Sc2Ge2Te5 (P-3m1, trigonal), +2.4% uniaxial deformation along [11-20], cell otherwise fixed
functional: HSEsol
calculated band gap: 1.04 eV

InGa3Te4 (P3m1), +2% uniaxial strain along [1-100]
functional: PBE+D4
remark: doubtful: the gap is so narrow that the bands may be crossed or inverted
calculated band gap: 0.08 eV

ordered MnSe0.5Te0.5 (P3m1, trigonal)
functional: DFT (PBE)
remark: not the ground state
mean Fermi velocity: 1.488 10⁵ m/s
largest spin moment on one atom: 4.386 μB

Nb-Ir compound NbIr (Pmma, orthorhombic)
functional: DFT (PBEsol)
volume: 15.6 Å³ per atom
measured: NbIr (P4/mmm): volume 15.67 Å³/atom (diffraction)

GeBiSbTe4, two-dimensional (2D) nanosheet
functional: r2SCAN+rVV10
remark: doubtful
ionization energy: 4.87 eV

V-Ga compound VGa2 (P6422, hexagonal)
functional: DFT (PBEsol)
volume: 14.6 Å³ per atom

CdGe2SiTe5 (P3m1, trigonal), (0001) plane strained biaxially by -2.4%
functional: rev-vdW-DF2
remark: doubtful
energy relative to the unstrained cell: 4.061 meV/atom

ordered In0.25Al0.75P0.5Sb0.5 (R3m, rhombohedral)
functional: r2SCAN meta-GGA
electron effective mass: 0.14 electron masses

Na2La2Zr3O10 (sodium lanthanum zirconium oxide) (I4/mmm, tetragonal)
functional: r2SCAN+D3(BJ)
formation energy: -3.35 eV per atom

BiSbTe3 (R-3m, rhombohedral), +3% strain applied along the [1-100] axis
functional: PBE+D3(BJ)
mean transverse strain: -0.979 %

K3BiO3 (potassium bismuth oxide) (P213, cubic), (111) plane strained biaxially by -0.75%
functional: DFT (PBEsol)
calculated band gap: 3.30 eV

CoRuNi2 (C2/m)
functional: DFT (PBEsol)
volume: 11.2 Å³ per atom

Sr2FeNbO6 (P4/mmm)
functional: DFT (PBE)
remark: not the ground state
volume: 12.8 Å³ per atom

ordered MgSe0.75Te0.25 (P3m1, trigonal), +1.6% uniaxial deformation along [1-100], cell otherwise fixed
functional: DFT (PBEsol)
lowest optical phonon at the zone centre (negative if imaginary): 33.86 cm⁻¹
mean electronic relative permittivity: 5.015
long-wavelength refractive index (mean over directions): 2.239

FeTi2S3Se (Cm, monoclinic)
functional: DFT (PBE)
density of states within about 0.2 eV of the Fermi level: 0.556 states/eV per atom

GeBi2Te4 (I-4m2, tetragonal)
functional: DFT-LDA
volume: 31.8 Å³ per atom
measured: GeBi2Te4 (R-3m): volume 29.61 Å³/atom (diffraction)

ScY2AlO6 (scandium yttrium aluminum oxide) (P-6m2, hexagonal)
functional: r2SCAN+rVV10
electron effective mass: 0.88 electron masses

titanium orthosilicate (TiSiO4) (C2, monoclinic)
functional: DFT (PBE)
mean distance from the Ti site to its 4 nearest neighbours: 1.815 Å

Fe-Co-Pt compound FeCo2Pt (Pmm2, orthorhombic)
functional: DFT (PBEsol)
volume: 11.9 Å³ per atom

WSe2, sheet
functional: DFT (PBE)
remark: without LO-TO splitting
highest zone-center phonon: 300 cm⁻¹

KLaHf2O6 (potassium lanthanum hafnium oxide) (Pmm2, orthorhombic)
functional: DFT (PBEsol)
volume: 13.6 Å³ per atom

Sn3Hf3N8 (tin hafnium nitride) (Imm2, orthorhombic)
functional: MACE-MPA-0 (machine-learned potential)
shear modulus (Hill average): 72.52 GPa
Young's modulus (Hill average): 189.5 GPa
Poisson's ratio (Hill average): 0.307
longitudinal speed of sound in a polycrystal: 5.402 km/s
transverse speed of sound in a polycrystal: 2.852 km/s
elastic Debye temperature: 400.1 K

trigonal Te (P3221), +1.6% uniaxial strain along [11-20]
functional: PBE+D3(BJ)
lowest optical phonon at the zone centre (negative if imaginary): 80.20 cm⁻¹

WGeSi (Pm)
functional: r2SCAN meta-GGA
density of states within about 0.4 eV of the Fermi level: 0.160 states/eV per atom